{"formula": "lead monoxide", "case": "isolated sheet, +1.5% biaxial strain in its plane", "xc": "GLLB-SC", "hole mass (harmonic mean over directions) [m_e]": 1.903}
{"formula": "trigonal Pt2S3Se3Ti", "sg": "#156", "xc": "LDA", "remark": "doubtful: it includes the strain energy of another functional's geometry", "formation energy [eV per atom]": -0.78}
{"formula": "fluorite titania", "experimental value": "TiO2 (P42/mnm): volume = 10.39 Å³/atom (diffraction)", "xc": "AM05", "volume [Å³ per atom]": 9.1}
{"formula": "tetragonal GeHf2N4", "sg": "#122", "xc": "PBE", "density [g/cm³]": 8.850, "mean distance to the nearest neighbour [Å]": 1.933, "lattice constant a [Å]": 7.395, "lattice constant c [Å]": 6.666, "mean distance from the Hf site to its 4 nearest neighbours [Å]": 2.131}
{"formula": "orthorhombic S2SiTi", "sg": "#25", "xc": "r²SCAN", "density of states at the Fermi level [states/eV per atom]": 0.163, "mean Fermi velocity [10⁵ m/s]": 3.957}
{"formula": "monoclinic Cd2HgS4Zn", "sg": "#8", "xc": "MACE-MPA-0 (machine-learned potential)", "formation energy [eV per atom]": -0.48}
{"formula": "hawleyite (cadmium(II) sulfide)", "experimental value": "a = 5.82 Å (cubic, X-ray diffraction), density = 4.82 g/cm³ (cubic)", "xc": "PBE", "lattice constant a [Å]": 5.916, "density [g/cm³]": 4.635, "mean distance to the nearest neighbour [Å]": 2.562, "shortest distance from Cd to another atom [Å]": 2.562}
{"formula": "Al2NP", "sg": "R-3m", "xc": "PET-OMAD-S (machine-learned potential)", "volume [Å³ per atom]": 11.8}
{"formula": "CsCoMnF6", "sg": "Imma", "xc": "r²SCAN", "largest spin moment on one atom [μB]": 3.830}
{"formula": "monoclinic AlN6Sc2Y3", "sg": "#10", "xc": "PET-OMat-S (machine-learned potential)", "shear modulus (Hill average) [GPa]": 105.9, "Young's modulus (Hill average) [GPa]": 260.7, "Poisson's ratio (Hill average)": 0.231, "longitudinal speed of sound in a polycrystal [km/s]": 7.772, "transverse speed of sound in a polycrystal [km/s]": 4.599, "elastic Debye temperature [K]": 646.3}
{"formula": "orthorhombic AlBiO3", "sg": "#25", "experimental value": "AlBiO3 (perovskite, R3c): density = 8.201 g/cm³ (from unit-cell volume)", "xc": "PBE", "lattice constant a [Å]": 3.037, "lattice constant b [Å]": 3.999, "lattice constant c [Å]": 5.312, "density [g/cm³]": 7.308, "mean distance to the nearest neighbour [Å]": 2.022, "shortest distance from O to its first shell of neighbours [Å]": 1.895}
{"formula": "In3PAs2", "sg": "I-4m2", "xc": "LDA", "shear modulus (Hill average) [GPa]": 29.52, "Young's modulus (Hill average) [GPa]": 76.58, "elastic constant C11 [GPa]": 108.5, "elastic constant C12 [GPa]": 30.43, "elastic constant C13 [GPa]": 49.96, "elastic constant C33 [GPa]": 88.72}